{"compound": "intermetallic Cu6GaPb", "space_group": "Pmm2", "system": "-2% axial strain in the [100] direction", "method": "DFT-PBEsol", "cell volume per atom [Å3/atom]": 13.6}
{"compound": "A15 trivanadium silicide", "space_group": "Pm-3n", "system": "P = 4 GPa", "experiment": "V3Si (Pm-3n) at ambient pressure: volume 13.03 Å³/atom (diffraction)", "method": "LAK", "cell volume per atom [Å3/atom]": 13.0}
{"compound": "lead platinum sulfide (PbPtS4)", "space_group": "P-3m1", "method": "r²SCAN+rVV10", "remark": "doubtful: it relaxed to a cell whose proportions differ from the given one's by over 8%", "cell volume per atom [Å3/atom]": 21.2}
{"compound": "lithium tantalum niobium oxide (Li2TaNbO6)", "space_group": "P4/m", "method": "MACE-MPA-0 (machine-learned potential)", "cell volume per atom [Å3/atom]": 11.7}
{"compound": "SiGeN2O", "space_group": "Cc", "method": "DFT-PBE", "cell volume per atom [Å3/atom]": 13.2}
{"compound": "MgZnO2", "space_group": "P4/mmm", "system": "+1% uniaxial strain along [100]", "method": "DFT (LDA)", "cell volume per atom [Å3/atom]": 9.3}
{"compound": "In3NPAs", "space_group": "Imm2", "method": "DFT-PBEsol", "cell volume per atom [Å3/atom]": 22.5}
{"compound": "zirconium tantalum nitride (Zr2Ta3N5)", "space_group": "R-3m", "system": "P = 20 GPa", "method": "DFT-PBEsol", "cell volume per atom [Å3/atom]": 10.4}
{"compound": "Sn4S7Se", "space_group": "P3m1", "method": "rev-vdW-DF2", "cell volume per atom [Å3/atom]": 23.4}
{"compound": "copper zinc oxide (Cu2ZnO4)", "space_group": "I41/amd", "system": "under biaxial strain of -0.5% in the (100) plane", "method": "MACE-MPA-0+D3(BJ) (machine-learned potential)", "cell volume per atom [Å3/atom]": 11.2}
{"compound": "Cr3Si-type Ti3Hg", "experiment": "volume 17.44 Å³/atom (diffraction)", "method": "PET-OMat-S (machine-learned potential)", "cell volume per atom [Å3/atom]": 17.6}
{"compound": "indium aluminum antimonide (InAlSb2)", "space_group": "P3m1", "method": "PET-MAD-S 1.6 (machine-learned potential)", "cell volume per atom [Å3/atom]": 32.1}